Mg4SnTe5 in I4/mmm / r2SCAN+SOC / calculated energy gap: 0.00 eV
Rb2CrCl4 in I4/mmm / PBEsol+DMFT / calculated energy gap: 0.85 eV
LaAuS2 in R-3m / DFT-HSE06 / calculated energy gap: 3.20 eV
Zr5Hg in P4/mmm, lattice fixed to that of Zr5Zn / DFT-HSE06 / calculated energy gap: 0.00 eV
ordered Mg0.5Zn0.5O in P-4m2 / AM05 / calculated energy gap: 2.02 eV [experiment: Mg0.5Zn0.5O (alloy): band gap 4.5 eV (film, metastable solid solution)]
LuFCl2 in C2/c, at 12 GPa / DFT-HSE06 / calculated energy gap: 6.35 eV
In3Bi2 in P-3m1, lattice fixed to that of In3Sb2 / LDA (VWN) / calculated energy gap: 0.00 eV
Zr3N2O3 in Cmcm / DFT-HSE06 / calculated energy gap: 4.08 eV
PbBe3TeSSe2 in Cm / MS2 / calculated energy gap: 1.54 eV
ordered LiMg0.5Hg0.5Bi in P-4m2 / SCAN / calculated energy gap: 0.00 eV
Hf6Nb2CrIn3 in Cmmm / DFT-r2SCAN / calculated energy gap: 0.00 eV
Ta4Mo in R-3m / HSE03 / calculated energy gap: 0.00 eV
HfTi2S6 in R-3 / HSE06+D3 / calculated energy gap: 1.00 eV
Hg7Se3Te4 in R3m / HISS / calculated energy gap: 0.00 eV
YAgSSe in Cmm2 / r2SCANh / calculated energy gap: 1.92 eV
Mg3BN3 in P4/mmm, shear strain of +1.2% between the [110] and [001] directions / DFT-HSE06 / calculated energy gap: 1.26 eV
Al4PAs2Sb in I-4, on the lattice of Ga4PAs2Sb / PBEsol0 / calculated energy gap: 2.26 eV
HfPtPd2 in I4/mmm / DFT-HSE06 / calculated energy gap: 0.00 eV
ordered In0.25Al0.75Sb in P3m1 / r2SCAN+D3(BJ) / calculated energy gap: 0.98 eV
Ti2GaN in R3m / LAK / calculated energy gap: 0.00 eV
ordered Mg0.25Cd0.25Zn0.5Te in I-4 / HISS / calculated energy gap: 2.61 eV
Ge6SiC in R3m, under uniaxial strain of +0.5% in the [0001] direction / DFT-HSE06 / calculated energy gap: 0.00 eV
ZnAsSe in P-3m1 / DFT-HSE06 / calculated energy gap: 0.00 eV
PbHfO3 in R3m, at 15 GPa / MS-B86bl / calculated energy gap: 3.00 eV [experiment: PbHfO3 (perovskite, Pbam) at ambient pressure: band gap 3.4 eV (optical measurement)]
SrZn2GaSi in I4mm / WC / calculated energy gap: 0.00 eV
InPS4 in I-4 / DD-r2SCANH / calculated energy gap: 4.03 eV [experiment: band gap 3.44 eV]
TaMoPd2 in Cmmm / AM05 / calculated energy gap: 0.00 eV
GaNbO4 in C2/m, +1.5% biaxial strain in the (001) plane / DFT-HSE06 / calculated energy gap: 5.07 eV
BaRuAs in P4/nmm, +2% (001) biaxial strain, out-of-plane dimension fixed / OFR2 / calculated energy gap: 0.00 eV
ordered Hf0.25Ti0.75 in Cmcm / DFT-HSE06 / calculated energy gap: 0.00 eV
ordered Sn0.75Si0.25O2 in P3 / DFT-HSE06 / calculated energy gap: 4.23 eV
HfAg5 in P4/mmm, (001)-plane biaxial strain: +1% / HSEsol / calculated energy gap: 0.00 eV